Lattice constant a: theory against experiment

Ba2CaWO6 (I4/m)
- calculated, r2SCAN meta-GGA: 5.937 Å
- calculated, DFT (PBEsol): 5.886 Å
- calculated, DFT (PBE): 5.97 Å
- calculated, DFT-LDA: 5.829 Å
- lab: 5.93 Å (diffraction)
- lab: 5.937 Å (diffraction)
- lab: 5.936 Å (powder X-ray diffraction)

In3S4 (Fd-3m)
- calculated, r2SCAN meta-GGA: 11.05 Å
- calculated, DFT (PBEsol): 10.99 Å
- lab: 10.724 Å (diffraction)

MnAl (Pm-3m)
- calculated, DFT (PBE): 2.948 Å
- calculated, r2SCAN meta-GGA: 3.027 Å
- calculated, DFT (PBEsol): 2.914 Å
- calculated, DFT-LDA: 2.881 Å
- lab: 2.98 Å (CsCl type)

hexagonal InFeO3
- calculated, DFT (PBE): 3.387 Å
- lab: 3.326 Å (298 K, synchrotron X-ray powder diffraction)
- lab: 3.327 Å (296 K, diffraction)